Pt₂Pd₂Se₆TeS [P1] by rev-vdW-DF2 → formation enthalpy -0.24 eV atom⁻¹
MgZnCdO3 [Cm] by r2SCAN (remark: doubtful: it includes the strain energy of another functional's geometry) → formation enthalpy -1.90 eV atom⁻¹
PtNiSi₂ [Pmc2₁] by PBE (remark: doubtful: it includes the strain energy of another functional's geometry) → formation enthalpy -0.54 eV atom⁻¹
delta-Al₃Ni₂ by PET-OMat-S (machine-learned potential) → formation enthalpy -0.61 eV atom⁻¹; vs experimental value: formation enthalpy -67.5 kcal/mol (298 K)
MgSiO₃ perovskite by PBE+D3(BJ) (remark: doubtful: it includes the strain energy of another functional's geometry) → formation enthalpy -2.75 eV atom⁻¹; vs experimental value: formation enthalpy -1457 kJ/mol (Mg-perovskite, 298 K)
HfZr₂TiSi₄ [Pm] by PET-OMAD-S (machine-learned potential) → formation enthalpy -0.94 eV atom⁻¹
In₃Al₃AsPSb₄ [Cm] by PBEsol (remark: doubtful: it includes the strain energy of another functional's geometry) → formation enthalpy -0.11 eV atom⁻¹
Ga₄AlSb₅ [Imm2] by PBEsol → formation enthalpy -0.12 eV atom⁻¹
TiGaCl₆ [R3], 2D sheet, 1 layer by rVV10 → formation enthalpy -1.47 eV atom⁻¹
Sn2Si4C5Ge [Cm] by SCAN (remark: doubtful: it includes the strain energy of another functional's geometry) → formation enthalpy 0.39 eV atom⁻¹
Ni₃Al₄ [R-3m] by PET-OMat-S (machine-learned potential) → formation enthalpy -0.23 eV atom⁻¹
BAl₃Sb₂As₂ [Amm2] by PBE (remark: doubtful: it includes the strain energy of another functional's geometry) → formation enthalpy -0.03 eV atom⁻¹
TiV₂MoO₁₀ [P4mm] by PBE → formation enthalpy -2.36 eV atom⁻¹
calcite CaCO3 [R-3c] by PBE → formation enthalpy -2.31 eV atom⁻¹; vs experimental value: formation enthalpy -1206.9 kJ/mol (298 K)
Al₂AsBi [P3m1] by PBEsol → formation enthalpy -0.10 eV atom⁻¹
PtNiGe₂ [Pmn2₁] by PBE (remark: doubtful: it includes the strain energy of another functional's geometry) → formation enthalpy -0.37 eV atom⁻¹
WReSe₄ [Cm], 2D sheet, 1 layer by optB88-vdW (remark: doubtful: it includes the strain energy of another functional's geometry) → formation enthalpy -0.23 eV atom⁻¹
Cs₂HF [R-3m] by PBE → formation enthalpy -1.41 eV atom⁻¹
rock-salt ScS [Fm-3m] by SCAN (remark: doubtful: it includes the strain energy of another functional's geometry) → formation enthalpy -2.15 eV atom⁻¹; vs experimental value: formation enthalpy -413 kJ/mol (NaCl type, 298 K)
Ba₆N₂AsP [Fm-3m] by PET-OMAD-S+D3(BJ) (machine-learned potential) → formation enthalpy -0.76 eV atom⁻¹
TiCrC₂ [R-3m] by LDA (remark: doubtful: it includes the strain energy of another functional's geometry) → formation enthalpy -0.45 eV atom⁻¹
Hf₃ZrSn₄Se₁₆, 2D sheet by PET-MAD-S 1.6 (machine-learned potential) → formation enthalpy -0.93 eV atom⁻¹
HfGeO4 [Pc] by PBE → formation enthalpy -2.56 eV atom⁻¹
MgAgAs-type LuAuSn by PBE → formation enthalpy -0.79 eV atom⁻¹
Cu3TaSe2S2 [Cmm2] by MACE-MPA-0 (machine-learned potential) → formation enthalpy -0.58 eV atom⁻¹
BiSbSe₂I₂ [Pmc2₁] by PET-OMAD-S+D3(BJ) (machine-learned potential) → formation enthalpy -0.55 eV atom⁻¹
anatase IrO2 [I41/amd] by r2SCAN+D3(BJ) → formation enthalpy -0.62 eV atom⁻¹; vs experimental value: IrO2 (P42/mnm): formation enthalpy -249.4 kJ/mol
Cd₂Zn₃Se₂Te₃ [R3m] by PBE → formation enthalpy -0.51 eV atom⁻¹
Ge₃N₂O₃ [Cmcm] by PBE (remark: doubtful: it includes the strain energy of another functional's geometry) → formation enthalpy -0.70 eV atom⁻¹
S-phase MgCuAl₂ by PBE (remark: doubtful: it includes the strain energy of another functional's geometry) → formation enthalpy -0.18 eV atom⁻¹; vs experimental value: formation enthalpy -63.22 kJ/mol, or -0.1638 eV/atom
Zr₅Al₂C₃ [R-3m] by SCAN (remark: doubtful: it includes the strain energy of another functional's geometry) → formation enthalpy -0.85 eV atom⁻¹
In₃AlGa₂Se₆, 2D sheet by PBE → formation enthalpy -0.56 eV atom⁻¹